Simulation summary

crystal	space group	case	method	remark	result	experiment
BaCu2S4	I41/a	-	GGA-PBEsol	doubtful: it relaxed to a cell whose proportions differ from the given one's by over 8%	calculated band gap 0.00 eV	-
CoPtNi3Al3	Amm2	+1.5% isotropic strain within the (010) plane	r²SCAN	-	electronic DOS in a window of about ±0.2 eV centered on the Fermi energy 0.596 states/eV per atom; E_strain 5.963 meV/atom; average in-plane stress (tensile positive) 5.172 GPa	-
LiScPdNi	F-43m	-	PET-OMat-S (machine-learned potential)	-	ΔE_f -0.46 eV/atom	-
RhCoNi2Al4	Amm2	-	OFR2	-	magnetic moment per atom 0.10 μB per atom	-
BaPt4Ag	F-43m	-	GGA-PBEsol	without LO-TO splitting	maximum zone-center phonon frequency (no LO-TO splitting) 212 cm^-1	-
PdSe2 (palladium diselenide)	P21/c	-3% isotropic strain within the (010) plane	optPBE-vdW	-	atomic volume 22.3 Å³/atom	unstrained PdSe2 (Pbca): volume = 21.20 Å³/atom (diffraction)
Cs2PbTe2	Ibam	-2.4% biaxial strain in the (001) plane	PET-MAD-S 1.6 (machine-learned potential)	-	E_strain 5.617 meV/atom; average in-plane stress (tensile positive) -0.764 GPa	-
Mn3As	Pm-3n	-	PBEsol+SOC	-	electronic DOS in a window of about ±0.2 eV centered on the Fermi energy 1.512 states/eV per atom; maximum local spin moment 1.124 Bohr magnetons; magnitude of the largest atomic orbital magnetic moment 0.011 Bohr magnetons	-
ordered Sn0.4Ge0.6Se	Immm	+3% (001) biaxial strain, out-of-plane dimension fixed	GGA-PBEsol	-	E_strain 17.45 meV/atom; average in-plane stress (tensile positive) 3.847 GPa	-
V2Re2STe7	P3m1	-	rVV10	-	atomic volume 25.6 Å³/atom	-
LaAl2Si2	P-3m1	-	optB88-vdW	-	calculated band gap 0.00 eV	-
FrLiHgTe2	I-4m2	-	r²SCAN0	-	calculated minimum direct energy gap 2.180 eV; median energy of optical transitions 5.941 eV	-
AgInSe2 (silver indium selenide)	P1	-	GGA-PBEsol	-	ΔE_f -0.33 eV/atom	AgInSe2 (I-42d): formation enthalpy = -241.8 kJ/mol, or -0.6265 eV/atom
SrCF	C2/m	-1.5% isotropic strain within the (001) plane	HSE	-	atomic volume 17.6 Å³/atom	-
C16H20S2	P-1	-	DD-PBE0	-	calculated band gap 4.55 eV	-
Ti6IrBi	Pm-3	at 6 GPa	HSEsol+SOC	-	atomic volume 15.8 Å³/atom	-